DFT results

crystal, space group, system, theory, remark, result, experiment
rhombohedral Cl₃Rb, R-3m, constrained to the KCl₃ lattice, DD-r2SCANH, -, computed minimum direct band gap 6.173 eV, -
tetragonal MgTiO₃ (magnesium metatitanate), P4mm, -, LDA, -, computed minimum direct band gap 3.112 eV, MgTiO3 (R-3): band gap 3.7 eV (298 K)
orthorhombic ordered SnS₀.₇₅Se₀.₂₅, Amm2, constrained to the Pb₄S₃Se lattice, HSE06, -, computed minimum direct band gap 1.239 eV, "SnS0.75Se0.25 (alloy, orthorhombic, Pnma): smallest direct gap 1.2 eV (film, UV-Vis transmission)"
orthorhombic SO₃ (sulfuric anhydride), Ama2, -, MN12-SX, -, computed minimum direct band gap 7.534 eV, -
tetragonal CSe₂ (carbon diselenide), P4₂/mnm, under 1 GPa pressure, HSE06+D3, -, computed minimum direct band gap 2.805 eV, -
RuO4, C2/c, -, evGW0@r2SCAN, -, computed minimum direct band gap 5.273 eV, -
MgTiF6, P-31c, +1.5% uniaxial strain along [0001], HSE06, -, computed minimum direct band gap 7.019 eV; E(ε) − E(0) 0.841 meV/atom; uniaxial stress (tension positive) 1.623 GPa, -
MoS₃SeW, -, "two-dimensional structure, εyy = +2%, other strain components zero, y in-plane and ⊥ shortest lattice vector", HSE06, -, computed minimum direct band gap 2.025 eV; E(ε) − E(0) 5.271 meV/atom; uniaxial stress as force per unit width (positive for tension) 2.811 N/m, -
CH4N2O, Pnma, -, HSE06+D3, -, computed minimum direct band gap 6.908 eV, -
orthorhombic HgNa₂S₂SnTe₂, Fmm2, +1.5% uniaxial strain parallel to [001], HSEsol, -, computed minimum direct band gap 0.856 eV, -
orthorhombic Cd₂Hg₂SeTe₃, Fmm2, -, SOGGA11-X, -, computed minimum direct band gap 2.091 eV, -
BaPbO2, P4/mmm, on the lattice of BaCaO2, r2SCAN+rVV10, -, computed minimum direct band gap 0.679 eV, -
orthorhombic Ag₃H₇Hf, Fmm2, -, M06, -, computed minimum direct band gap 2.938 eV, -
orthorhombic Cl (elemental chlorine), Cmce, -, GW (G0W0 from PBE), -, computed minimum direct band gap 4.884 eV, -
orthorhombic Ag₃CuMo₂Te₈, F222, "ε_biax = +2% in the (010) plane, all other strains zero", GW (G0W0 from r2SCAN), -, computed minimum direct band gap 1.025 eV, -
C5H12O4, I-4, -, DD-RSH-CAM, -, computed minimum direct band gap 9.753 eV, -
orthorhombic AsRbS₃, Immm, constrained to the CsAsS₃ lattice, M06-SX, -, computed minimum direct band gap 2.994 eV; mh* (harmonic average over directions) 1.357 m0, -
orthorhombic CCuNO, Cmcm, -, evGW0@r2SCAN, "doubtful: the step to a band edge, which was taken from another method's bands, may not hold here", computed minimum direct band gap 3.710 eV, -
Bi2SbAsS6Se2, P1, -, HSE06, -, computed minimum direct band gap 2.342 eV; mh* (harmonic average over directions) 1.341 m0, -
zinc-blende ZnSe, F-43m, -, DD-r2SCANH, -, computed minimum direct band gap 2.601 eV, band gap 2.8 eV (0 K)
thortveitite (Sc2Si2O7), C2/m, at 7.5 GPa, r2SCANh, -, computed minimum direct band gap 6.398 eV, -
tetragonal Ca₃HfO₇Ti, I4mm, -, DD-PBE0, -, computed minimum direct band gap 3.974 eV, -
cubic Au₃NaTe₄Ti, P-43m, -, LDA, -, computed minimum direct band gap 0.940 eV, -
monoclinic C₁₀H₆B₂F₄N₄, C2/m, -, HSE06+D3, -, computed minimum direct band gap 5.034 eV, -